DFT results

PBEsol run on rock-salt strontium selenide (Fm-3m), +1.5% [001] uniaxial strain finished: νH = 0.230, longitudinal acoustic velocity (polycrystalline average) = 4.205 km/s, transverse sound velocity vt of the polycrystalline aggregate = 2.491 km/s, θD from the mean sound velocity = 264.2 K
r2SCAN+D3(BJ)-ATM+SOC run on TaNbTi2N4 (Cmmm) finished: DOS within ~0.2 eV of EF = 0.419 states/eV per atom
PBEsol run on rutile ruthenium oxide finished: ρ(300 K) = 40 micro-ohm cm [expt.: resistivity 50 μΩ cm]
PBEsol on HSE06 bands + SOC run on InBPSb (P3m1) finished: directionally averaged electron mobility at room temperature = 388.3 cm2/V·s, basal-plane electron mobility at room temperature = 339.8 cm2/V·s, electron mobility (∥ c, 300 K) = 485.3 cm2/V·s, 300 K hole mobility μp, avg. over crystal directions = 707.0 cm2/V·s, basal-plane hole mobility at room temperature = 871.6 cm2/V·s, out-of-plane (c-axis) hole mobility at room temperature = 377.7 cm2/V·s
AM05 run on NbAlC (R3m) (remark: doubtful: it includes the strain energy of another functional's geometry) finished: formation energy per atom = -0.3 eV atom⁻¹
vdW-DF-cx run on B1 zirconium mononitride, uniaxial [110] strain of +1.5%, laterally clamped finished: DOS within ~0.2 eV of EF = 0.333 states/eV per atom, mean Fermi velocity ⟨vF⟩ = 10.11 10⁵ m/s, direction-averaged ωp = 8.770 eV, ρ0λ averaged over transport directions = 6.658 10⁻¹⁶ Ω m² [expt.: ZrN (Fm-3m): plasma energy 7.66 eV (film, 295 K, Drude-Lorentz fit to published optical spectra)]
PET-OMAD-S (machine-learned potential) run on famatinite-type InGa3P4 (I-42m) finished: average volume per atom = 21 A^3/atom
LDA run on sphalerite (zinc(II) sulfide), under biaxial strain of +0.8% in the (001) plane finished: mh* (harmonic average over directions) = 0.335 m_e, strain energy per atom = 0.749 meV/atom, average of the two in-plane principal stresses (tension taken as positive) = 0.796 GPa [expt.: unstrained ZnS (zincblende, F-43m): hole mass 0.59 m_e (300 K)]
PW91 run on antifluorite lithium selenide, at a pressure of 6 GPa finished: electron band mass = 0.36 m_e
GW (G₀W₀@PBEsol) run on CaCN2 (calcium cyanamide) (R-3m) finished: calculated lowest direct band-gap energy E_dir = 6.149 eV
PET-MAD-S 1.6 (machine-learned potential) run on Al2BAs3 (P3m1), [1-100]–[0001] shear strain: +2.4% finished: isotropic average of the lattice thermal conductivity tensor at room temperature = 45.45 W/(m K), 300 K lattice thermal conductivity (LTC) transverse to the c axis = 46.69 W/(m K), phonon thermal conductivity along the c-axis at room temperature = 42.99 W/(m K), κl,avg (300 K, no isotope scattering) = 45.70 W/(m K)
PBEsol run on NbRe2 (P-3m1) finished: ρ(300 K) = 16 micro-ohm cm
PET-OMAD-S+D3(BJ) (machine-learned potential) run on Al2SeS (R3m) (remark: without LO-TO splitting) finished: top zone-centre optical mode = 480 cm-1
PBEsol run on KZnAs (P63/mmc) (remark: without LO-TO splitting) finished: top zone-centre optical mode = 243 cm-1
r2SCAN run on NaNbS2 (P63/mmc), -0.5% uniaxial strain along [0001] finished: electron band mass = 0.57 m_e
PBE run on antifluorite disodium oxide finished: compression modulus = 46 GPa [expt.: bulk modulus 55.6 GPa (synchrotron powder X-ray diffraction in a diamond anvil cell)]
r2SCAN run on W2TaTi (P4mm) (remark: without LO-TO splitting) finished: top zone-centre optical mode = 277 cm-1
PBE run on TiTaGe2Si2 (F222) finished: DOS within ~0.2 eV of EF = 0.305 states/eV per atom
PET-OMAD-S (machine-learned potential) run on hcp Ru (P63/mmc), at 6 GPa finished: G_VRH = 204.1 GPa, E_Hill = 512.7 GPa, c11 = 622.8 GPa, c12 = 189.7 GPa, c13 = 212.5 GPa, c33 = 681.8 GPa [expt.: Ru (P63/mmc) at ambient pressure: Young's modulus 414 GPa (annealed), C13 167.3 GPa; Ru (hcp, P63/mmc) at ambient pressure: shear modulus 173 GPa, C11 562.6 GPa (single crystal, 298 K, adiabatic), C33 624.2 GPa; Ru (hexagonal, P63/mmc) at ambient pressure: C12 188 GPa (single crystal, 298 K)]
PBEsol run on zinc-blende BP (F-43m), -0.5% uniaxial strain along [111] finished: a-axis lattice constant = 4.517 Å, ρ = 3.012 g/cm^3, mean nearest-neighbour distance = 1.951 Å, shortest B–neighbor distance in the first coordination shell = 1.951 Å, longest B bond length in the first coordination shell = 1.957 Å, mean transverse normal strain = 0.049 % [expt.: unstrained BP (cubic, F-43m): a = 4.54 Å, density 2.97 g/cm³ (theoretical density)]
PET-MAD-S 1.6 (machine-learned potential) run on cubic lanthanum dihydride, under biaxial strain of +1% in the (001) plane (remark: without LO-TO splitting) finished: top zone-centre optical mode = 962 cm-1
r2SCAN run on HfSiC2 (P-4m2), under biaxial strain of +0.75% in the (001) plane finished: a-axis lattice constant = 3.324 Å, lattice constant c = 4.762 Å, ρ = 7.277 g/cm^3, mean nearest-neighbour distance = 2.002 Å, shortest Si–neighbor distance in the first coordination shell = 1.956 Å, longest Si bond length in the first coordination shell = 1.956 Å
r2SCAN run on fluorite-type lutetium dihydride (Fm-3m), at a pressure of 8 GPa finished: average volume per atom = 10 A^3/atom [expt.: LuH2 (Fm-3m) at ambient pressure: volume 10.62 Å³/atom (diffraction)]
WC run on rock-salt lithium chloride finished: electron band mass = 0.46 m_e